Co<sub>2</sub>NiSi<sub>6</sub> (#164) by vdW-DF-cx → mean density of states in a window of roughly ±0.2 eV centred on E<sub>F</sub> 0.234 states/eV per atom
ordered Ba<sub>0.5</sub>Sr<sub>0.5</sub>ZrO<sub>3</sub> (#38), +3.6% biaxial strain parallel to (001) by DFT-PBEsol (remark: doubtful: the cell may not be fully relaxed) → shortest Zr–neighbor distance in the first coordination shell 2.080 Å
PtNiTe2 (R3m), -1.6% biaxial strain in the (0001) plane by DFT-PBEsol → out-of-plane strain normal to (0001) 2.057 %
ordered Sc<sub>2</sub>Ga<sub>0.5</sub>Al<sub>0.5</sub>As<sub>3</sub> (#156) by MACE-MPA-0 (machine-learned potential) → G<sub>VRH</sub> 13.64 GPa, aggregate Young's modulus Y (VRH) 38.05 GPa, elastic stiffness coefficient c<sub>11</sub> 79.00 GPa, elastic stiffness coefficient c<sub>12</sub> 46.57 GPa, elastic stiffness coefficient c<sub>13</sub> 52.21 GPa, elastic stiffness coefficient c<sub>33</sub> 84.96 GPa
Ga2TeS (R-3m), +1% biaxial strain in the (10-10) plane by revTPSS → theoretical energy gap 0.00 eV
ordered Ta<sub>1.5</sub>Nb<sub>0.5</sub>O<sub>5</sub> (#6), +2% biaxial strain in (001), no Poisson relaxation by SevenNet-l3i5 (machine-learned potential) → strain energy E<sub>s</sub> 12.30 meV/atom, half-trace of the in-plane stress tensor (compression negative) 6.395 GPa
TaCl<sub>2</sub>I<sub>2</sub> (#71), +6.75% [010]/[100] shear strain by r2SCAN+D3(BJ) → average nearest-neighbor distance 2.521 Å, shortest I–neighbor distance in the first coordination shell 2.751 Å, longest I–neighbour distance in the first coordination sphere 2.900 Å
c-Si by GFN1-xTB (tight binding) → cell volume per atom 22.0 Å³ per atom; vs experimental value: volume 20.02 Å³/atom (300 K, diffraction)
AgNi2Sb (R-3m), at 4.5 GPa by DFT-r2SCAN → unit-cell parameter a 4.300 Å, cell length c 21.70 Å, ρ 9.951 g/cm3, average nearest-neighbor distance 2.542 Å, average distance from the Ni site to its first coordination shell 2.707 Å
ScNbO4 (Pmn21), -3% uniaxial strain along [001] by DFT-PBEsol → theoretical energy gap 2.47 eV; vs experimental value: unstrained ScNbO4 (monoclinic wolframite-type, P2/c): band gap 4.8 eV (powder, UV-vis diffuse reflectance)
TiGe<sub>3</sub>O<sub>8</sub> (#12) by r2SCAN+rVV10 → hole effective mass (harmonic mean over directions) 1.436 m_0
ordered NiGe<sub>0.125</sub>Si<sub>0.875</sub> (#8) by MACE-MPA-0 (machine-learned potential) → formation energy -0.48 eV atom⁻¹
cubic CsPbBr<sub>3</sub>, uniaxial strain ε = +1.5% along [110] by DFT-PBEsol → cell volume per atom 40.5 Å³ per atom; vs experimental value: unstrained CsPbBr3 (Pm-3m): volume 40.45 Å³/atom (diffraction)
LaPdInO4 (I4mm), at 8 GPa by DFT-PBE → relative change in volume ΔV/V<sub>0</sub> -5.520 %
K<sub>4</sub>Ag<sub>2</sub>AsBi (#38) by HSE06@PBE → theoretical direct band gap 1.827 eV
CoAg (P-3m1) by revPBE → mean density of states in a window of roughly ±0.2 eV centred on E<sub>F</sub> 0.594 states/eV per atom, mean carrier speed at the Fermi energy 4.803 10⁵ m/s, spin polarization around the Fermi energy -49.28 %, highest spin magnetic moment among all atomic sites 1.804 μ_B
NaLiB2O4 (I-4), at 1.5 GPa by DFT-PBE → electron effective mass 0.65 m_0
Mg2TiGeO6 (R3), -3% biaxial strain in the (0001) plane by DFT (LDA) → cell volume per atom 9.3 Å³ per atom
LaIr<sub>3</sub>Pb<sub>2</sub> (#191) by optB86b-vdW → cell volume per atom 21.3 Å³ per atom
HfPt<sub>2</sub>SSe<sub>5</sub>, two-dimensional crystal, +2% uniaxial strain along the shortest lattice vector, other dimensions fixed by HSE06@PBE → theoretical direct band gap 1.859 eV
rutile-type VF<sub>2</sub>, +1% biaxial strain parallel to (001) by mBJ → theoretical energy gap 3.70 eV
SnS (Pnma) by DFT-PBEsol (remark: doubtful: the k-points may have missed a band edge, or a crossing of bands) → theoretical direct band gap 0.793 eV; vs experimental value: smallest direct gap 1.3 eV (alpha-SnS, orthorhombic Pnma, single crystal, 300 K, spectroscopic ellipsometry)
theta-Al<sub>2</sub>O<sub>3</sub>, P = 10 GPa by optB88-vdW → electron effective mass 0.40 m_0
HfTa<sub>3</sub>C<sub>4</sub> (#12), +2% biaxial strain in (100), no Poisson relaxation by PET-OMat-S (machine-learned potential) → strain energy E<sub>s</sub> 18.88 meV/atom, half-trace of the in-plane stress tensor (compression negative) 12.58 GPa